Computed values

O4 Si1 Zr1 in I41/a (at the lattice parameters of ZrGeO4) was studied in DFT (PBEsol), where its computed Eg^dir equals 4.034 eV.

Experimentally, unstrained BaSbO3 (breathing-distorted cubic perovskite, Fm-3m) has a highest zone-centre phonon of 672 cm⁻¹ (powder, Raman scattering). Within DFT (PBEsol), BaSbO3 in R-3 (-2.25% biaxial strain in the (11-20) plane, other dimensions held) (remark: without LO-TO splitting) is found to have a highest phonon wavenumber at q = 0 (without LO–TO splitting) of 599 1/cm.

YScAlN3 in P3m1 was studied in PET-OMAD-S (machine-learned potential), where its bulk modulus B0 equals 196 GPa.

Fe1 Mn2 Ti3 in P4/mmm (under biaxial strain of +3% in the (001) plane, other dimensions fixed) was studied in LDA (VWN), where its net magnetic moment μ equals 0.17 μ_B/atom.

Within r2SCAN meta-GGA, Al1 C1 Nb2 in R-3m (+3% biaxial strain parallel to (0001)) is found to have a lowest zone-centre optic mode frequency (negative when imaginary) of 159.4 1/cm.

Within r2SCAN meta-GGA, Ba1 Ni1 Sb1 Sn1 in Cmcm is found to have a density of states within about 0.2 eV of the Fermi energy of 0.452 states/eV per atom.

Cu4 Ru1 Ta1 in F-43m was studied in AM05, where its density of states within about 0.2 eV of the Fermi energy equals 0.627 states/eV per atom.

In the lab, Fe1 Nb1 O4 (P2/c) shows a volume of 10.82 Å³/atom (diffraction). Within HSE06 hybrid DFT, Fe1 Nb1 O4 in Cmmm (remark: not the ground state) is found to have a V/N of 11.1 Å³ per atom.

Within DFT (PBEsol), As2 In5 Sb3 in I-4m2 (remark: without LO-TO splitting) is found to have a highest phonon wavenumber at q = 0 (without LO–TO splitting) of 201 1/cm.

Ca3 Li2 Sr1 in P4mm (at the lattice parameters of SrCa3Zn2) was studied in OFR2, where its density of states within about 0.2 eV of the Fermi energy equals 0.997 states/eV per atom.

Measurements on As1 La1 N1 Ni2 (Cmcm) find a band gap of 0 eV (metallic, no gap). Within HSE06 hybrid DFT, As1 La1 N1 Ni2 in Cmcm is found to have a computed bandgap of 0.00 eV.

Mg4Si3GeN8 in P1 (+2.4% uniaxial strain along [010], other dimensions held) was studied in PBE0, where its computed Eg^dir equals 5.979 eV.